First-principles data

crystal & space group & system & theory & remark & result & experimental value \\
\hline
molybdenum(IV) telluride & P6$_{3}$/mmc, #194 & - & DFT-r2SCAN & - & electron-phonon coupling λ with 0.05 electrons per atom in r2SCAN 0.42; logarithmic mean energy of the phonons that couple with 0.05 electrons per atom in r2SCAN 11.1 meV; superconducting temperature by anisotropic theory with 0.05 electrons per atom in r2SCAN 0.9 K; superconducting temperature with 0.05 electrons per atom in r2SCAN 0.6 K & MoTe2 (Td, Pmn21): superconducting temperature = 2.5 K (exfoliated bilayer) \\
titanium niobium oxide (TiNb$_{3}$O$_{6}$) & R$\bar{3}$, #148 & - & G0W0@r2SCAN, with spin-orbit coupling where it matters, averaged at 300 K, over all directions & - & mean electron mass by G0W0 3.21 mₑ & - \\
barium gadolinium cobalt oxide (BaGdCo$_{2}$O$_{5}$) & P4/mmm, #123 & - & r2SCAN, with independent particles & - & film's extinction coefficient k at 193 nm 0.59; film's refractive index n at 193 nm 2.10; thickness for an optical density of 3 at 193 nm 178 nm & - \\
Sr2CuMnO3S & P4/nmm & - & DFT-r2SCAN & - & volume 14.7 Å³ per atom & volume = 14.63 Å³/atom (diffraction) \\
CaLaMnNbO$_{6}$ & P2$_{1}$, #4 & temperature: 300 & Boltzmann equation in r2SCAN+U & - & mean width of the phonons, as a share of their frequency, at 300 K by the Boltzmann equation in r2SCAN+U 3.43 %; share of the lattice thermal conductivity that is tunnelling between modes at 300 K by the Boltzmann equation in r2SCAN+U 20.75 % & - \\
Y5Se4S & R-3m & - & anisotropic Eliashberg theory in r2SCAN & - & superconducting temperature by anisotropic Eliashberg theory in r2SCAN 5.8 K & - \\
Ge$_{2}$Te$_{3}$ & R$\bar{3}$, #148 & - & DFT-HSE06 & - & calculated least direct gap 1.90 eV; calculated band gap with spin-orbit coupling 1.64 eV; density 4.58 g/cm³; energy above competing phases 10 meV/atom & - \\
hafnium tin oxide (HfSnO$_{4}$) & Cmmm, #65 & - & the Bethe-Salpeter equation for an X-ray absorption spectrum (on r2SCAN's bands) & at one of O's 2 sites & cross-section at the first peak of the O K edge by the Bethe-Salpeter equation 2.06 Mb & - \\
calcium zinc phosphide (CaZn$_{2}$P$_{2}$) & P$\bar{3}$m1, #164 & - & strained cells' levels (r2SCAN, without spin-orbit coupling) & - & electrons' deformation potential 4.3 eV & - \\
(100) RaAg$_{2}$GeS$_{4}$ surface & I222, #23 & - & r2SCAN+rVV10 & - & surface energy 0.47 J/m² & - \\
Cu$_{2}$HgSiTe$_{2}$Se$_{2}$ & C2, #5 & - & DFT-HSE06 & - & calculated least direct gap 0.80 eV; calculated band gap with spin-orbit coupling 0.69 eV & - \\
AgCu$_{2}$SbS$_{4}$ & Pmn2$_{1}$, #31 & - & DFT-r2SCAN & - & shear modulus 23 GPa; Young's modulus 62 GPa & - \\